r2SCAN meta-GGA run on Cs2PtCl3F3 (Fmm2) finished: calculated energy band gap = 2.36 eV
DFT (PBEsol) run on Zr3Al (Pm-3m, No. 221) finished: E_f = -0.32 eV per atom
SevenNet-l3i5 (machine-learned potential) run on NiAs-type AlAs, neutral Al self-interstitial, As-rich environment, 72 atoms per supercell finished: formation enthalpy = 1.93 eV
PBE+D3(BJ) run on TaMoS4 (P-6m2), Cl substituting for S (next to 3 Mo), 25% Cl finished: density of states within about 0.4 eV of the Fermi energy = 0.698 states/eV per atom
DFT (PBE) run on PbSi3C2Ge2 (Cmm2, No. 35) finished: E_f = 0.45 eV per atom
DFT (PBE) run on In5P2As2Sb (Imm2, No. 44) finished: bulk modulus B = 49 GPa
DFT (PBEsol) run on (110)-oriented SnSSe surface (Imma, No. 74), t_film = 5.3 Å finished: valence band maximum below the vacuum level = 5.68 eV
SevenNet-0 (machine-learned potential) run on B2 NiAl (Pm-3m), (110) surface, 18.2 Å film finished: specific surface energy = 1.07 J/m²
DFT (PBE) run on Cu2Al3 (P-3m1, No. 164), Zn on the Al site (11-fold site), (0001)-oriented, in-plane biaxial strain of +1.6%, 1 of 27 sites doped finished: cell parameter a = 4.209 angstrom, c = 4.989 angstrom, average bond length at the dopant site (11 nearest neighbors) = 2.758 angstrom, lattice volume change on a per-atom basis = -0.262 %
r2SCAN+SOC run on WMoGe2Si2 (Amm2, No. 38) (remark: doubtful: it includes the strain energy of another functional's geometry) finished: E_f = -0.15 eV per atom
DFT (PBE) run on GaN, neutral Ga vacancy, N-rich environment, 36 atoms per supercell finished: formation enthalpy = 6.00 eV
PBE+D3(BJ) run on beta-Si3N4 (P63/m, No. 176), C on the N site (site 1 of 2), substituted fraction x = 1/16 finished: net spin magnetization integrated over the cell = 1 μB, maximum local spin moment = 0.697 μB
PET-OMat-S (machine-learned potential) run on Cd3HgMgSe5 (Cm, No. 8) finished: Θ_D (elastic) = 182.0 K
PET-OMAD-S+D3(BJ) (machine-learned potential) run on MoSeTe (Pm, No. 6) (remark: without LO-TO splitting) finished: top zone-centre optical mode = 325 1/cm
PET-OMat-S (machine-learned potential) run on In4AlB3Sb4As4 (Imm2, No. 44) finished: bulk modulus B = 56 GPa
HSE06@PBE run on InGa2AlO6 (R3, No. 146) finished: calculated widest band gap in the vicinity of the Fermi level = 4.310 eV, calculated energy of the lowest unoccupied state relative to the highest occupied state = 4.310 eV
SCAN run on PdSeS (P21/c, No. 14), neutral Se vacancy, 24-atom supercell, elemental reference states (remark: doubtful: it includes the strain energy of another functional's geometry) finished: formation enthalpy = 1.83 eV
PET-OMat-S (machine-learned potential) run on In2Ga4AsN5 (Cm, No. 8) finished: bulk modulus B = 117 GPa
r2SCAN meta-GGA run on Cs2PtCl5F (I4mm, No. 107) finished: ε_∞ (isotropic average) = 2.841, direction-averaged n(0) = 1.686, n_e − n_o = -0.071
r2SCAN+rVV10 run on GeBiSbTe4 (R3m, No. 160), two-dimensional crystal, 1L (remark: doubtful) finished: valence band maximum below the vacuum level = 4.63 eV
WC run on LiCo6P4 (P-6m2, No. 187) finished: density of states within about 0.4 eV of the Fermi energy = 0.577 states/eV per atom
PET-OMat-S (machine-learned potential) run on TaWCo6 (P-6m2), neutral Ta-on-Co antisite (site 2 of 2), 24-atom cell, from the pure elements finished: formation enthalpy = 1.53 eV
r2SCAN+D3(BJ) run on beta-GaS (P63/mmc), sheet, 1 layer finished: valence band maximum below the vacuum level = 6.60 eV [experiment: GaS (P63/mmc): ionisation energy 6.5 eV (ultraviolet photoemission in ultrahigh vacuum)]
DFT (PBEsol) run on MoO3, P substituting for O (site 1 of 3) in a sheet, 4.17% P (remark: doubtful) finished: CBM depth below vacuum = 6.89 eV